Calculated properties

Q: What does PBEsol give for CoCuGe2 (Pmn2_1, orthorhombic) (-1% biaxial strain in the (100) plane)?
A: The volume per atom is 13.4 Å^3/atom.

Q: What does PBEsol give for HfOsSi (P-62m) (+1.2% uniaxial strain along [11-20])?
A: The E_strain is 2.172 meV atom⁻¹ and the longitudinal stress in uniaxial tension (+) or compression (−) is 3.770 GPa.

Task: estimate the LDA result for PbCdSe2 (R-3m, rhombohedral).
Answer: volume per atom 24.8 Å^3/atom

Task: estimate the PET-OMat-S (machine-learned potential) result for TaVO5 (P2_1/m, monoclinic) (-3% uniaxial strain along [100]).
Answer: E_strain 9.604 meV atom⁻¹ and longitudinal stress in uniaxial tension (+) or compression (−) -9.970 GPa

Q: What does SevenNet-l3i5 (machine-learned potential) give for AlB2-type niobium diboride (+2% uniaxial strain along [0001]) (remark: without LO-TO splitting)?
A: The maximum zone-center phonon frequency (no LO-TO splitting) is 808 cm⁻¹.

Q: What does r2SCAN give for ZrCo6Ge3Si3 (P-6m2, hexagonal) (+0.8% uniaxial strain along [1-100])?
A: The volume per atom is 12.4 Å^3/atom.

Task: estimate the PBE result for rutile stannic oxide (+2.25% shear strain between [100] and [001]) (remark: without LO-TO splitting).
Answer: maximum zone-center phonon frequency (no LO-TO splitting) 708 cm⁻¹
Experiment gives unstrained SnO2 (rutile, P42/mnm) a highest zone-centre phonon of 776 cm⁻¹ (single crystal, B2g, Raman).

Q: What does optB88-vdW give for HfSnSe4 (P-3m1, trigonal)?
A: The elastic stiffness constant C33 is 32.98 GPa and the elastic stiffness constant C44 is 7.94 GPa.

Q: What does PBE give for ordered Sn0.125Ge0.625Si0.25 (R3m, rhombohedral) (+1.5% biaxial strain in the (0001) plane)?
A: The computed bandgap is 0.00 eV.

Q: What does rev-vdW-DF2 give for h-boron nitride (P6_3/mmc, hexagonal) (-0.8% uniaxial strain along [0001]) (remark: without LO-TO splitting)?
A: The maximum zone-center phonon frequency (no LO-TO splitting) is 1346 cm⁻¹.
Experiment gives unstrained BN (hexagonal, AA' stacking, P63/mmc) a highest zone-centre phonon of 1367 cm⁻¹ (infrared spectroscopy).

Q: What does optB88-vdW give for rocksalt indium(III) nitride (Fm-3m, cubic)?
A: The bulk modulus B_0 is 161 GPa.
Measurements on it find a bulk modulus of 163 GPa (rock-salt, high-pressure phase, zero-pressure value, energy-dispersive XRD).

Q: What does r2SCAN give for Sr2ZrTaO6 (P4/mmm, tetragonal)?
A: The ΔE_f is -3.37 eV/atom.

Q: What does PBE+D3(BJ) give for GeSc2Se2Te2 (R-3m, rhombohedral) (at 2 GPa)?
A: The density of states within about 0.2 eV of the Fermi energy is 0.828 states/eV per atom.

Task: estimate the PET-OMat-S (machine-learned potential) result for SnZnSSe (P4/mmm, tetragonal).
Answer: volume per atom 22.2 Å^3/atom

Task: estimate the PET-OMAD-S (machine-learned potential) result for ordered GaP0.5As0.5 (P-4m2, tetragonal).
Answer: minimum optical phonon frequency ω_min at the Γ point (imaginary modes negative) 64.72 cm⁻¹

Task: estimate the PBE+D3(BJ) result for ordered WS1.5Se0.5 (P3m1, trigonal) (at 4.5 GPa).
Answer: volume per atom 16.9 Å^3/atom

Q: What does PET-OMAD-S (machine-learned potential) give for PbH2 (Fm-3m)?
A: The volume per atom is 13.9 Å^3/atom.

Task: estimate the PET-OMat-S (machine-learned potential) result for K2SbNbO6 (P4/mmm, tetragonal).
Answer: volume per atom 13.2 Å^3/atom

Task: estimate the GFN1-xTB (tight binding) result for wurtzite GaN (P63mc) (+2% biaxial strain in the (0001) plane).
Answer: volume per atom 13.4 Å^3/atom
As measured, unstrained GaN (P63mc) has a volume of 11.52 Å³/atom (diffraction).

Q: What does LDA give for TaVS5 (Pm, monoclinic) (at 6 GPa)?
A: The density of states within about 0.2 eV of the Fermi energy is 0.414 states/eV per atom.

Q: What does r2SCAN give for YAl5N6 (P-3m1) (at 4 GPa)?
A: The lattice parameter along the a axis is 2.948 Å, the unit-cell parameter c is 14.50 Å, the D_calc is 4.686 g cm⁻³, the mean nearest-neighbour distance is 2.066 Å, the shortest N–X distance (X in the first shell) is 2.031 Å and the largest N–ligand distance in the first coordination shell is 2.287 Å.

Task: estimate the PBE result for Mg2SnSiN4 (I-4) (-1.5% biaxial strain in the (100) plane).
Answer: E_strain 4.003 meV atom⁻¹ and average in-plane normal stress (+ tensile, − compressive) -3.403 GPa

Task: estimate the PBE result for Pb2MgS2Se (P-3m1, trigonal) (+3% biaxial strain in the (0001) plane) (remark: without LO-TO splitting).
Answer: maximum zone-center phonon frequency (no LO-TO splitting) 229 cm⁻¹

Q: What does PBEsol give for NiCu (I4_1/amd, tetragonal)?
A: The Fermi-surface average of v_F is 1.985 10⁵ m/s.

Q: What does MACE-MPA-0 (machine-learned potential) give for barium hafnium sulfide (I4/mcm, tetragonal)?
A: The relative total energy (P4mm phase taken as zero) is -21.27 meV atom⁻¹.

Q: What does r2SCAN give for 15R-zinc(II) sulfide?
A: The static dielectric constant κ is 8.5.
Measurements on ZnS (cubic, F-43m) find a static permittivity of 8.2 (single crystal, free (constant stress)).

Task: estimate the PBEsol result for PbRu3O8 (Cmmm, orthorhombic).
Answer: volume per atom 11.5 Å^3/atom

Q: What does rigid-ion Morse (force field) give for TiSn3O8 (Immm, orthorhombic)?
A: The minimum optical phonon frequency ω_min at the Γ point (imaginary modes negative) is 130.2 cm⁻¹.

Q: What does RPBE give for Ni2In2SnSb (P-4m2)?
A: The ΔE_f is -0.04 eV/atom.

Q: What does r2SCAN give for CaAgAs (P6_3/mmc, hexagonal) (+3% uniaxial strain along [11-20])?
A: The volume per atom is 22.7 Å^3/atom.
Experiment gives unstrained CaAgAs (P-62m) a volume of 21.32 Å³/atom (diffraction).

Task: estimate the PBE result for ordered In0.5Ga0.5N (P3m1, trigonal).
Answer: volume per atom 13.9 Å^3/atom

Task: estimate the PET-OMat-S (machine-learned potential) result for lithiated spinel lithium nickelate.
Answer: volume per atom 8.7 Å^3/atom